DFT results

AgGaO2 (Pna2_1, orthorhombic), -0.5% equibiaxial strain in (100) | PET-OMat-S (machine-learned potential) | average volume per atom 14.2 Å³/atom; vs lab value: unstrained AgGaO2 (Pna21): volume 13.59 Å³/atom (293 K, diffraction)
CaGdIrPt (Amm2) | MACE-MPA-0 (machine-learned potential) | E_f -0.75 eV/atom
Hg2Zn3S5 (R3m, rhombohedral), uniaxial strain ∥ [1-100]: -2% | HSE | average volume per atom 22.1 Å³/atom
CaPt6B2 (P6/mmm, hexagonal), 4.5 GPa | HSE | average volume per atom 15.9 Å³/atom
Cr6FePd5 (Immm) | GGA-PBEsol (remark: doubtful) | E_f 0.11 eV/atom
Lu2ZnSi (P4/mmm, tetragonal) | SevenNet-0 (machine-learned potential) | lowest zone-center optical phonon frequency (negative if imaginary) 33.12 cm⁻¹
BaYLiTe3 (Cmcm, orthorhombic) | PET-OMAD-S (machine-learned potential) | average volume per atom 31.0 Å³/atom
ZrPdSi (P-62m) | WC (remark: doubtful: it includes the strain energy of another functional's geometry) | E_f -1.02 eV/atom
Rh4NiPdZn6 (I4/mmm) | SG4 | mean density of states in a window of roughly ±0.4 eV centred on EF 0.607 states/eV per atom
PdNiIn2Bi (P3m1, trigonal), (10-10)-plane biaxial strain: +2.25%, cell clamped out of plane | GGA-PBEsol (remark: doubtful) | E(ε) − E(0) 10.77 meV atom⁻¹
In2AlGa5P6As2 (Pm, monoclinic) | PBEsol0 | computed minimum vertical band gap 2.290 eV
Pd6AgAl2 (Fmmm, orthorhombic) | AM05 (remark: doubtful: it includes the strain energy of another functional's geometry) | E_f -0.54 eV/atom